Ge4SSe2Te in Cmmm by HISS (remark: doubtful: the gap is so narrow that the bands may be inverted) → hole eff. mass (directional harmonic avg.) 0.040 m0
Bi1 La2 N1 in P4/nmm by MACE-MPA-0 (machine-learned potential) → wavenumber of the lowest-lying optical phonon at the Brillouin zone centre (negative if imaginary) 36.01 cm⁻¹
Mg1 S3 Sn2 in I4/mmm by GLLB-SC → hole eff. mass (directional harmonic avg.) 0.202 m0
2H-WS2 in P63/mmc, +2.4% shear strain between [0001] and [11-20] by r²SCAN+D3(BJ) → E_strain 0.556 meV/atom, shearing stress (τ) 0.400 GPa
α-beryllium oxide by CHGNet 0.3.0 (machine-learned potential) → average volume per atom 7.0 Å^3/atom; vs lab value: volume = 6.90 Å³/atom (diffraction)
Co2 Ni2 Ru1 in R-3m, (0001) in-plane biaxial strain of +1.6% by DFT-LDA → electronic density of states near the Fermi level (within about 0.2 eV) 1.364 states/eV per atom, near-E_F spin polarization -36.63 %, maximum local spin moment 1.613 Bohr magnetons
Bi1 Ca2 I1 O6 in R3 by SevenNet-0 (machine-learned potential) → formation energy per atom -1.70 eV/atom
Hf2ZrS6 in Cm by r²SCAN → density 5.189 g/cm^3, mean nearest-neighbour distance 2.526 Å, unit-cell edge length a 18.75 Å, lattice parameter b 3.691 Å, c-axis lattice parameter 5.926 Å, angle between the a and c axes of the conventional cell 90.48 °
F6 Ge4 S1 in R3, at 6 gigapascals by DFT-LDA → average volume per atom 13.5 Å^3/atom
ordered HgS0.4Te0.6 in I-4m2 by PET-OMAD-S (machine-learned potential) → formation energy per atom -0.14 eV/atom
S8 Ta2 V1 W1 in Pmm2 by r²SCAN+D3(BJ) → unit-cell edge length a 3.259 Å, lattice parameter b 12.22 Å, c-axis lattice parameter 5.643 Å, density 6.306 g/cm^3, mean nearest-neighbour distance 2.412 Å
Ag1 Cd1 Cs1 O2 in C2/m, keeping the CsNaCdO2 lattice by HSE → calculated smallest valence-to-conduction band gap at the same k-point 1.374 eV